First-principles data

PBEsol+SOC predicts that Ba3Mn2O8 (No. 166) has a largest spin moment on one atom of 1.557 μB and a largest orbital moment on one atom, in size of 0.034 μB. In experiments on Ba2LaRuO6 (P-1), the ordered moment is 1.96 μB (powder, for Ru, neutron diffraction). TASK predicts that Ba2LaRuO6 (No. 2) (remark: not the ground state) has a largest spin moment on one atom of 2.174 μB. DFT-LDA gives ZrIrCoAl (No. 216) (remark: doubtful: the smearing may have much effect on the result) a largest spin moment on one atom of 0.524 μB. HSE06 hybrid DFT predicts that MgNi2O3 (C2/m) has a largest spin moment on one atom of 1.708 μB.